{"formula": "S1 Se1 Te1 Zn3", "sg": "No. 8", "xc": "Stillinger-Weber (force field)", "average volume per atom [Å^3/atom]": 24}
{"formula": "Ba1 Br1 Se1", "sg": "No. 71", "case": "-4.5% uniaxial strain along [010]", "xc": "DFT-r2SCAN", "ε(0)": 7}
{"formula": "O9 Sc5 Y1", "sg": "No. 156", "xc": "r2SCAN+rVV10", "computed energy gap [eV]": 3.8}
{"formula": "Al4 As3 N1", "sg": "No. 38", "case": "+3% biaxial strain in the (010) plane", "xc": "PET-OMAD-S (machine-learned potential)", "wavenumber of the lowest-lying optical phonon at the Brillouin zone centre (negative if imaginary) [cm-1]": -121.8}
{"formula": "Al4 Co2 Fe1", "sg": "No. 139", "xc": "PBEsol+SOC", "density of electronic states g(E) within roughly 0.2 eV on either side of the Fermi level [states/eV per atom]": 0.445, "largest atomic spin magnetic moment [μ_B]": 0.106, "largest magnitude of the atomic orbital moment μL [μ_B]": 0.003}
{"formula": "Ag1 F6 K1 Si1", "sg": "No. 149", "xc": "PET-MAD-S 1.6 (machine-learned potential)", "elastic stiffness c44 [GPa]": 13.34, "νH": 0.344, "longitudinal sound velocity vl (polycrystalline) [km s⁻¹]": 3.643, "transverse sound velocity vt of the polycrystalline aggregate [km s⁻¹]": 1.775, "elastic-constant Debye temperature TD [K]": 236.3}
{"formula": "half-Heusler TiPtGe", "sg": "No. 216", "case": "+0.8% biaxial strain in the (001) plane", "xc": "DFT-PBEsol", "remark": "without LO-TO splitting", "highest-frequency Γ mode without LO–TO splitting [cm-1]": 249}
{"formula": "Ge1 Hf1", "sg": "No. 225", "xc": "PBEsol+SOC", "enthalpy of formation [eV per atom]": -0.6}
{"formula": "ZrPtCuAl", "sg": "F-43m", "xc": "MACE-MPA-0 (machine-learned potential)", "remark": "without LO-TO splitting", "highest-frequency Γ mode without LO–TO splitting [cm-1]": 245}
{"formula": "Nb3 Pd1", "sg": "No. 223", "xc": "DFT-PBEsol", "density of electronic states g(E) within roughly 0.2 eV on either side of the Fermi level [states/eV per atom]": 1.236, "modulus of rigidity (Hill average) [GPa]": 74.82, "VRH-averaged elastic modulus E [GPa]": 199.8, "elastic stiffness c11 [GPa]": 364.4, "elastic stiffness c12 [GPa]": 120.9, "elastic stiffness c44 [GPa]": 53.42}
{"formula": "Mg1 Sr1 Te2", "sg": "No. 166", "xc": "DFT-PBEsol", "elastic stiffness c13 [GPa]": 28.70, "elastic stiffness c33 [GPa]": 71.84, "elastic stiffness c44 [GPa]": 27.21, "νH": 0.267, "longitudinal sound velocity vl (polycrystalline) [km s⁻¹]": 3.834, "transverse sound velocity vt of the polycrystalline aggregate [km s⁻¹]": 2.161}
{"formula": "O9 Pb1 Ti4", "sg": "No. 5", "xc": "DFT-PBEsol", "enthalpy of formation [eV per atom]": -2.8}
{"formula": "Al1 Nb1 Ni6", "sg": "No. 187", "xc": "SevenNet-l3i5 (machine-learned potential)", "elastic stiffness c44 [GPa]": 45.88, "νH": 0.377, "longitudinal sound velocity vl (polycrystalline) [km s⁻¹]": 6.001, "transverse sound velocity vt of the polycrystalline aggregate [km s⁻¹]": 2.667, "elastic-constant Debye temperature TD [K]": 393.2}
{"formula": "rhombohedral BaTiO3", "sg": "No. 160", "case": "at 10 GPa", "xc": "DFT-PBEsol", "average volume per atom [Å^3/atom]": 12, "experimental value": "BaTiO3 (R3m) at ambient pressure: volume = 12.84 Å³/atom (diffraction)"}
{"formula": "Co2Ni3Ag", "sg": "P4/mmm", "xc": "EAM (force field)", "highest zone-center phonon frequency of the computed cell [cm-1]": 296.2}
{"formula": "CdSnSSe", "sg": "R-3m", "xc": "DFT-r2SCAN", "computed direct gap Eg,dir [eV]": 0.691}
{"formula": "Ag1 Rh1 S2", "sg": "No. 160", "xc": "SCAN", "relative total energy (R-3m phase taken as zero) [meV atom⁻¹]": 49.95}
{"formula": "Li2 O3 Pt1", "sg": "No. 12", "xc": "DFT-r2SCAN", "a-axis lattice constant [Å]": 5.195, "length of lattice vector b [Å]": 8.986, "cell parameter along the c axis [Å]": 5.071, "ρ [g/cm^3]": 7.673, "mean nearest-neighbour distance [Å]": 2.055, "∠(a, c) of the conventional cell [°]": 110.0, "experimental value": "a = 5.184 Å (on the paper's own axes)"}
{"formula": "Al1 C1 N1 Si1", "sg": "No. 156", "case": "-1.2% biaxial strain in the (0001) plane", "xc": "DFT-HSE06", "computed direct gap Eg,dir [eV]": 5.497}
{"formula": "Mn4CN", "sg": "Fdd2", "xc": "DFT-HSE06", "remark": "doubtful", "density of electronic states g(E) within roughly 0.4 eV on either side of the Fermi level [states/eV per atom]": 0.328, "spin polarization near EF [%]": -17.77, "largest atomic spin magnetic moment [μ_B]": 3.562, "excess enthalpy over a mechanical mixture of Pnnm Mn2N and Pnnm Mn2C [meV atom⁻¹]": 86.88}
{"formula": "B2 BaTe", "case": "-1% biaxial strain in the (001) plane", "xc": "DFT-r2SCAN", "ΔE vs. the undeformed cell [meV atom⁻¹]": 2.467, "avg. in-plane stress (+ = tension) [GPa]": -0.959}
{"formula": "Ba1 Ca3 Mg1 Te5", "sg": "No. 8", "xc": "DFT-r2SCAN", "remark": "doubtful", "average electron effective mass [m0]": 0.39}
{"formula": "As2 Cd1 Mg1 P2 Sr4", "sg": "No. 6", "xc": "DFT-HSE06", "computed direct gap Eg,dir [eV]": 1.604, "direction-averaged hole mass mh (harmonic mean) [m0]": 0.330}
{"formula": "AgIn2SnBi", "sg": "P3m1", "xc": "DFT-r2SCAN", "average volume per atom [Å^3/atom]": 28}
{"formula": "Ce1 H6 Na1 Os1", "sg": "No. 216", "case": "at 8 GPa", "xc": "DFT-HSE06", "average volume per atom [Å^3/atom]": 10}
{"formula": "La2MnSn", "sg": "R3m", "xc": "DFT-r2SCAN", "remark": "not the ground state", "wavenumber of the lowest-lying optical phonon at the Brillouin zone centre (negative if imaginary) [cm-1]": 78.44}
{"formula": "Al1 Au1 S4 Sn1", "sg": "No. 82", "case": "on the lattice of AgAlSnS4", "xc": "DFT-PBEsol", "computed direct gap Eg,dir [eV]": 1.016}
{"formula": "C2 N1 Zr6", "sg": "No. 162", "xc": "DFT-PBEsol", "remark": "without LO-TO splitting", "highest-frequency Γ mode without LO–TO splitting [cm-1]": 583}
{"formula": "Bi1 Ca2 O6 Sc1", "sg": "No. 146", "xc": "mBEEF", "average electron effective mass [m0]": 0.89}
{"formula": "NiZnGaAl", "sg": "F-43m", "xc": "RPA@r2SCAN", "enthalpy of formation [eV per atom]": 0.0}
{"formula": "Au", "sg": "No. 225", "case": "+1.5% biaxial strain in the (111) plane", "xc": "DFT-PBEsol", "average volume per atom [Å^3/atom]": 17, "experimental value": "unstrained Au (Fm-3m): volume = 16.88 Å³/atom (293 K, diffraction)"}
{"formula": "MgGa4P4S", "sg": "R3m", "xc": "DFT-PBEsol", "wavenumber of the lowest-lying optical phonon at the Brillouin zone centre (negative if imaginary) [cm-1]": 45.18}